How well do first-principles methods describe CrPS4 (C2/m)?

Highest zone-center phonon (calculated without LO-TO splitting): calculated: r2SCAN+rVV10 603 cm⁻¹ | lab: 610 cm⁻¹ (single crystal, Raman scattering at room temperature)
Band gap: calculated: PBEsol+U+SOC 0.98 eV; hybrid DFT (HSE06) 2.04 eV; PBEsol+DMFT 1.47 eV; SCAN+rVV10 1.31 eV; GW (G0W0 from r2SCAN) 2.34 eV; RPBE 0.67 eV; HSE03 1.79 eV; optB88-vdW 0.51 eV; DFT (r2SCAN) 1.14 eV; r2SCAN+rVV10 1.27 eV; M06-2X 4.65 eV; DFT-LDA 0.38 eV; rVV10 0.59 eV; rev-vdW-DF2 0.52 eV | lab: 1.4 eV (optical gap, optical absorption edge)
Néel temperature: calculated: r2SCAN+rVV10 35 K; r2SCAN linear response, Monte Carlo 54 K | lab: 36 K (bulk, A-type, approximate); 37.9 K (by magnetometry, on a single crystal)